Computed values

When Pt2B [P63/mmc] (+2.25% biaxial strain parallel to (0001)) is calculated with r²SCAN, the N(E) within ~0.2 eV of E_F is 0.518 states/eV per atom and the average of the two in-plane principal stresses (tension taken as positive) is 6.610 GPa.

When MoSi2-type AlAu2 [I4/mmm] (-0.8% [110] uniaxial strain) is calculated with r²SCAN, the N(E) within ~0.2 eV of E_F is 0.223 states/eV per atom, the average Fermi velocity is 12.30 10⁵ m/s, the strain energy per atom is 0.351 meV/atom and the uniaxial normal stress (compression negative) is -0.888 GPa.

We ran BLYP on IrCuMg4 [P4/mmm] and found that its N(E) within ~0.2 eV of E_F is 0.351 states/eV per atom.

We ran r²SCAN+rVV10 on MnBaGe [P4/nmm] and found that its N(E) within ~0.2 eV of E_F is 0.560 states/eV per atom, its electron spin polarization in an energy window around E_F is 2.62 % and its maximum site-projected spin moment is 4.128 μB. When MnBaGe (P4/nmm) is measured, the ordered moment is 3.7 μB (powder, for Mn, neutron diffraction).

When MoAuAl [I4mm] is calculated with WC, the N(E) within ~0.2 eV of E_F is 0.589 states/eV per atom and the average Fermi velocity is 3.963 10⁵ m/s.

When Cu2Hf [P6/mmm] (+2.25% equibiaxial strain in (0001), other strain components zero) is calculated with HSE, the N(E) within ~0.2 eV of E_F is 0.400 states/eV per atom, the average Fermi velocity is 5.482 10⁵ m/s and the average of the two in-plane principal stresses (tension taken as positive) is 6.694 GPa.

We ran WC on Ga2Mg [P6/mmm] and found that its N(E) within ~0.2 eV of E_F is 0.307 states/eV per atom and its average Fermi velocity is 12.94 10⁵ m/s.

When Cu6SnSb [Fm-3m] is calculated with LDA, the N(E) within ~0.2 eV of E_F is 0.276 states/eV per atom.

When Sc2SbSe [P4/mmm] is calculated with GGA-PBEsol, the N(E) within ~0.2 eV of E_F is 0.448 states/eV per atom, the average Fermi velocity is 5.526 10⁵ m/s, the arithmetic mean of the Voigt and Reuss shear moduli is 45.13 GPa, the modulus of elasticity (Hill average) is 113.7 GPa, the C11 is 132.2 GPa and the C12 is 78.07 GPa.

We ran vdW-DF-cx on Al2PtCu [Cmmm] and found that its N(E) within ~0.2 eV of E_F is 0.251 states/eV per atom.

When full-Heusler InCo2Fe is calculated with TM, the N(E) within ~0.2 eV of E_F is 0.387 states/eV per atom, the average Fermi velocity is 5.088 10⁵ m/s, the electron spin polarization in an energy window around E_F is 6.76 % and the maximum site-projected spin moment is 2.821 μB.

We ran HSE12 on CuIn [Pmma] and found that its N(E) within ~0.2 eV of E_F is 0.199 states/eV per atom and its average Fermi velocity is 11.89 10⁵ m/s.

When Si3C [P-3m1] (+2% [11-20] uniaxial strain) is calculated with GGA-PBEsol, the N(E) within ~0.2 eV of E_F is 0.198 states/eV per atom, the strain energy per atom is 2.280 meV/atom and the uniaxial normal stress (compression negative) is 2.792 GPa.

We ran LDA on V3Ru [Pm-3n] (remark: doubtful: the average over energy may be far from the value at the Fermi level itself, and can even change the other way) and found that its N(E) within ~0.2 eV of E_F is 0.815 states/eV per atom.

When Mo2W [Fmmm] is calculated with revTPSS, the N(E) within ~0.2 eV of E_F is 0.574 states/eV per atom and the average Fermi velocity is 7.191 10⁵ m/s.

We ran r²SCAN+D3(BJ) on ordered Zr0.5Ti0.5SeTe [P3m1] (+0.5% [11-20] uniaxial strain) and found that its N(E) within ~0.2 eV of E_F is 0.276 states/eV per atom, its strain energy per atom is 0.147 meV/atom and its uniaxial normal stress (compression negative) is 0.420 GPa.

We ran HSE12s on IrRuLaB2 [I-4m2] and found that its N(E) within ~0.2 eV of E_F is 0.166 states/eV per atom, its arithmetic mean of the Voigt and Reuss shear moduli is 82.46 GPa, its modulus of elasticity (Hill average) is 205.7 GPa, its C11 is 359.4 GPa, its C12 is 93.72 GPa and its C13 is 47.31 GPa.

We ran r²SCAN on HfSb2 [P4/nmm] (+6.75% shear, axes [110] and [001]) and found that its N(E) within ~0.2 eV of E_F is 0.310 states/eV per atom, its strain energy per atom is 9.020 meV/atom and its shearing stress (τ) is 1.963 GPa.

When Ti3PtTa2 [R-3m] is calculated with WC, the N(E) within ~0.2 eV of E_F is 0.702 states/eV per atom.

We ran AM05 on V3Si [P4/mmm] and found that its N(E) within ~0.2 eV of E_F is 0.953 states/eV per atom and its average Fermi velocity is 2.379 10⁵ m/s.

We ran GGA-PBEsol on BiAlZnS [R3m] and found that its N(E) within ~0.2 eV of E_F is 0.100 states/eV per atom, its arithmetic mean of the Voigt and Reuss shear moduli is 20.83 GPa, its modulus of elasticity (Hill average) is 54.84 GPa, its C11 is 76.03 GPa, its C12 is 37.29 GPa and its C13 is 30.28 GPa.

We ran GGA-PBEsol on La2PtCu [Amm2] and found that its N(E) within ~0.2 eV of E_F is 0.950 states/eV per atom and its average Fermi velocity is 3.481 10⁵ m/s.

When cubic perovskite BaCrO3 [Pm-3m] is calculated with r²SCAN+SOC (remark: not the ground state), the N(E) within ~0.2 eV of E_F is 0.696 states/eV per atom, the maximum site-projected spin moment is 2.102 μB and the maximum on-site orbital magnetic moment (absolute value) is 0.035 μB.

We ran GGA-PBEsol on RuV2 [P-3m1] and found that its N(E) within ~0.2 eV of E_F is 0.584 states/eV per atom, its arithmetic mean of the Voigt and Reuss shear moduli is 114.3 GPa, its modulus of elasticity (Hill average) is 298.7 GPa, its C11 is 400.8 GPa, its C12 is 176.6 GPa and its C13 is 194.3 GPa.